Simulation summary

Q: What does r2SCANh give for Li2CdTiO4 (space group No. 121)?
A: The mean atomic volume is 11.8 A^3/atom.

Q: What does r2SCAN+U give for LiMnWCl6 (space group No. 5)?
A: The mean atomic volume is 23.6 A^3/atom.

Task: estimate the r2SCAN+rVV10 result for BaMgSiS4 (space group No. 111).
Answer: mean atomic volume 25.6 A^3/atom

Task: estimate the r2SCANh result for ZnIn2S4 (zinc indium sulfide) (space group No. 82).
Answer: mean atomic volume 24.1 A^3/atom
As measured, ZnIn2S4 (R3m) has a volume of 22.90 Å³/atom (diffraction).

Q: What does r2SCAN+U give for cubic rubidium hexafluorotitanate?
A: The mean atomic volume is 17.6 A^3/atom.

Task: estimate the r²SCAN result for Y2Pt2Sn (space group No. 127).
Answer: mean atomic volume 21.9 A^3/atom

Q: What does r2SCAN+D4 give for P4O4S6 (space group P-421c)?
A: The mean atomic volume is 20.4 A^3/atom.

Q: What does r²SCAN give for AlAsO4 (space group C2221)?
A: The mean atomic volume is 15.2 A^3/atom.
Measurements on AlAsO4 (P3121) find a volume of 13.61 Å³/atom (173 K, diffraction).

Q: What does r²SCAN give for SrRe2N4 (space group No. 35)?
A: The mean atomic volume is 12.7 A^3/atom.

Q: What does r²SCAN give for Zr2Cu (space group No. 180)?
A: The mean atomic volume is 19.1 A^3/atom.
When Zr2Cu (I4/mmm) is measured, the volume is 19.33 Å³/atom (diffraction).

Q: What does r2SCAN+rVV10 give for goethite (iron oxyhydroxide)?
A: The mean atomic volume is 8.5 A^3/atom.
Experiment gives it a volume of 8.55 Å³/atom (298 K, diffraction).

Task: estimate the GGA-PBE result for LaB3O6 (lanthanum metaborate) (space group No. 4).
Answer: mean atomic volume 9.1 A^3/atom
In experiments on LaB3O6 (C2/c), the volume is 10.53 Å³/atom (diffraction).

Task: estimate the r2SCAN+rVV10 result for Ba4Mo9S22 (space group No. 1).
Answer: mean atomic volume 21.3 A^3/atom

Q: What does HSEsol give for SrCu2SiTe4 (space group No. 121)?
A: The mean atomic volume is 28.2 A^3/atom.

Task: estimate the GGA-PBE result for Tm2Ag5In (space group No. 166).
Answer: mean atomic volume 20.6 A^3/atom

Q: What does r²SCAN give for LaPdZn (space group No. 62)?
A: The mean atomic volume is 21.5 A^3/atom.

Task: estimate the r2SCAN+U result for Bi2MnCrO6 (space group No. 1).
Answer: mean atomic volume 12.3 A^3/atom

Q: What does HSE give for Li3SbS4 (space group I-43m)?
A: The mean atomic volume is 20.0 A^3/atom.

Task: estimate the r²SCAN result for V4C3N (space group No. 221).
Answer: mean atomic volume 8.9 A^3/atom

Q: What does r²SCAN give for Nb3Si (space group No. 62)?
A: The mean atomic volume is 17.0 A^3/atom.
In experiments on Nb3Si (Pm-3m), the volume is 18.79 Å³/atom (diffraction).

Task: estimate the r²SCAN result for Lu2Co3OsSi4 (space group No. 115).
Answer: mean atomic volume 14.7 A^3/atom

Q: What does r²SCAN give for Li5Ni3Si4 (space group P-3m1)?
A: The mean atomic volume is 11.6 A^3/atom.

Task: estimate the r²SCAN result for ZrFe5 (space group P63mc).
Answer: mean atomic volume 13.6 A^3/atom

Q: What does r2SCAN+D3 give for TiNF (space group Pmmn)?
A: The mean atomic volume is 11.3 A^3/atom.

Task: estimate the r²SCAN result for Be11C4N2 (space group No. 115).
Answer: mean atomic volume 6.8 A^3/atom

Task: estimate the r²SCAN result for Cs2K2P2O7 (space group Cm).
Answer: mean atomic volume 17.6 A^3/atom

Task: estimate the rev-vdW-DF2 result for BiCdO2Cl (space group No. 99).
Answer: mean atomic volume 20.4 A^3/atom
In the lab, BiCdO2Cl (P21/m) shows a volume of 18.65 Å³/atom (293 K, diffraction).

Q: What does r2SCAN+rVV10 give for NaSnPS (space group I212121)?
A: The mean atomic volume is 25.9 A^3/atom.

Task: estimate the r²SCAN result for InAl3O6 (space group No. 8).
Answer: mean atomic volume 10.5 A^3/atom

Task: estimate the r²SCAN result for PbOs2O6 (space group No. 65).
Answer: mean atomic volume 13.5 A^3/atom

Task: estimate the HSE result for BeB2O4 (space group No. 2).
Answer: mean atomic volume 7.0 A^3/atom

Task: estimate the HSEsol result for Tl3NbSe4 (space group No. 217).
Answer: mean atomic volume 29.8 A^3/atom